Crystal & Space group & System & Theory & Result & lab value \\
\hline
K$_{2}$AgIn$_{3}$Se$_{6}$ & C2/c & - & HSE06 hybrid DFT & calculated E$_{g}$^dir 2.06 eV & - \\
orthorhombic perovskite LaGaO$_{3}$ & - & - & vdW-DF3-opt2, under hydrostatic pressure & bulk modulus 165 GPa & bulk modulus 172 GPa (isothermal equation of state from diffraction to 2.2 GPa) \\
K2O2 & Cmce & - & revPBE & lattice constant a 6.952 Å; b lattice parameter 7.219 Å; unit-cell edge length c 6.672 Å & a = 6.736, b = 7.001, c = 6.479 Å (diffraction, on the paper's own axes) \\
HoAu$_{3}$ & Pmmn & - & HSE06+D3 & lattice constant a 4.906 Å; b lattice parameter 5.991 Å; unit-cell edge length c 5.030 Å & a = 4.966, b = 6.06, c = 5.086 Å (diffraction, on the paper's own axes) \\
Na$_{3}$MoO$_{4}$Cl & P4/nmm & on the r2SCAN structure & r²SCANh & calculated E$_{g}$^dir 5.68 eV & - \\
OsO4 & C2/c & - & r2SCAN meta-GGA & cell volume per atom 16.1 Å³/atom & OsO4 (C2): volume 16.43 Å³/atom (diffraction) \\
CaGeO$_{3}$ perovskite & Pnma & - & revPBE & isotropic shear modulus 94.9 GPa; effective isotropic Young modulus Y 236 GPa; Poisson coefficient ν in the isotropic approximation 0.245; elastic stiffness c11 269 GPa; elastic stiffness c12 96.6 GPa; elastic stiffness c13 86.0 GPa & shear modulus 109 GPa (perovskite, isotropic aggregate value) \\
wolframite-type MgWO$_{4}$ & P2/c & - & r2SCAN meta-GGA & E$_{form}$ -2.67 eV per atom & formation enthalpy -1517 kJ/mol (298 K, Kubaschewski's thermochemical tables) \\